* Ba8O24Sb4Zr3 in I4/mmm: HSE06 hybrid DFT theoretical bandgap 5.2 eV
* Al4IrSi2Sr in P4/mmm: r2SCAN meta-GGA volume per atom 18 Å^3/atom
* NiSiY in Pnma, (101) facet: RPBE RPBE adsorption energy of H -0.66 eV, energy of adsorption of CO (GGA-RPBE) -1.596 eV, RPBE ΔΔE_ads (H − CO) 0.94 eV
* Al2CTe in I-42d: the study of doping limits (r²SCAN, against HSE06's band edges) n-type doping limit (E_CBM − E_F) -1.66 eV, VBM-referenced Fermi energy at the hole-doping limit 0.55 eV
* Rb6PdGe2 in R-3m, (0001) surface: DFT (PBEsol) WF 2.0 eV
* B3V2 in Cmcm: r2SCAN meta-GGA elastic shear modulus 254 GPa, elastic modulus (E) 591 GPa
* HfO2 in P42/nmc: HSE06 hybrid DFT theoretical direct gap E_g^dir 6.43 eV, theoretical band gap in the presence of spin-orbit coupling 6.35 eV; vs lab value: HfO2 (amorphous): band gap 5.7 eV (electron energy loss spectroscopy); HfO2 (monoclinic, P21/c): smallest direct gap 5.61 eV (powder, 300 K, diffuse reflectance)
* Bi2CaCd in P4/nmm: r²SCAN+rVV10 theoretical bandgap 0.0 eV
* Hf3Si in Cmcm, no spin: r2SCAN meta-GGA theoretical bandgap 0.0 eV
* OZn2Zr4 in C2/m, (20-1) facet: r2SCAN meta-GGA surface energy per unit area 1.6 J m⁻²
* NiPSc2 in Amm2: r2SCAN meta-GGA net magnetization 0.0 μB per atom
* In3Ir2Ti3 in P-62m, neutral V_In, In-rich: r2SCAN meta-GGA formation enthalpy 2.0 eV
* Zr2GaC in P63/mmc, interstitial B: r2SCAN meta-GGA binding energy for single-B insertion 0.37 eV, volume change on inserting one B atom -4.0 Å3, M_tot(host cell + one B atom) − M_tot(host cell) 0.00 μ_B
* MoPt7Rh16 in Cm, (021) facet: r2SCAN meta-GGA surface energy per unit area 2.5 J m⁻²
* Mg3ZnTe4 in P-43m, Na on Mg's site: r²SCAN+rVV10, against HSE06's band edges acceptor ionisation energy (E_A − E_V) 0.65 eV, depth of the deepest CTL from the closest band edge 0.65 eV
* Cu2GeS4Sr in P3221: r2SCAN meta-GGA electron density-of-states effective mass 1.13 mₑ, valence-band DOS effective mass 1.41 mₑ, smallest vertical gap to the next band up among states near the conduction band edge 0.32 eV, electron effective mass in the lightest direction 0.66 mₑ, heaviest principal electron mass 0.66 mₑ, energy of the lowest opposite-spin conduction state above the conduction band minimum 0.00 eV
* chalcopyrite AgInS2 in I-42d, (110) facet: r2SCAN meta-GGA r2SCAN molecular adsorption energy of H2 -0.07 eV
* CuIn15S16Te8 in Cm: HSEsol ΔH_f -0.5 eV/atom
* Bi2S4Sn in R-3m, Rh_Sn: the study of a defect in HSE06 (with r²SCAN+rVV10's lattice and size correction) HSE06 donor ionization energy 0.20 eV, depth of the deepest CTL from the closest band edge (HSE06 hybrid functional) 0.47 eV
* MgZn3Te4 in I-42m, (110) surface, against: ZnTe: r²SCAN+rVV10 ionisation potential from a semi-local functional 5.58 eV, electron affinity χ from a semilocal functional 3.57 eV
* CsErO8W2 in C2/c: HSE06 hybrid DFT (remark: 4f levels left out) theoretical direct gap E_g^dir 4.93 eV
* HfSeTe in P21/m: r²SCAN+rVV10 bulk modulus B 28 GPa
* tetradymite (Bi2STe2), (0001) facet, against: InP: r2SCAN meta-GGA ionisation potential from a semi-local functional 5.43 eV, electron affinity χ from a semilocal functional 4.61 eV
* Al2BaSi2 in I4/mmm, (103) facet: r2SCAN meta-GGA surface energy per unit area 0.6 J m⁻²